Computed values

[DFT-LDA] rock-salt TeZn in Fm-3m, no. 225: V/N = 22 Å^3/atom; vs expt.: TeZn (F-43m): volume = 28.22 Å³/atom (diffraction)
[DFT (PBEsol)] Si5Sn in R32: V/N = 17 Å^3/atom
[GFN1-xTB (tight binding)] BN in P-6m2, no. 187: E − EZB = 116.3 meV atom⁻¹
[DFT (PBE)] O2Os in P4_2/mnm, no. 136: V/N = 11 Å^3/atom; vs expt.: volume = 10.75 Å³/atom (diffraction)
[rSCAN] antifluorite Mg2Si, -2.4% uniaxial strain along [111]: energy relative to the unstrained structure = 4.710 meV atom⁻¹, σ (uniaxial, tension positive) = -3.030 GPa
[DFT (PBEsol)] CNNbV in P3m1, no. 156 (remark: without LO-TO splitting): highest-frequency Γ mode without LO–TO splitting = 738 1/cm
[PET-OMAD-S (machine-learned potential)] gamma-CuTi: bulk elastic modulus = 133 GPa
[DFT (PBEsol)] alpha-Ti in P6_3/mmc, no. 194, -2.4% biaxial strain in the (0001) plane, other dimensions held (remark: doubtful): average vF = 2.629 10⁵ m/s, energy relative to the unstrained structure = 17.32 meV atom⁻¹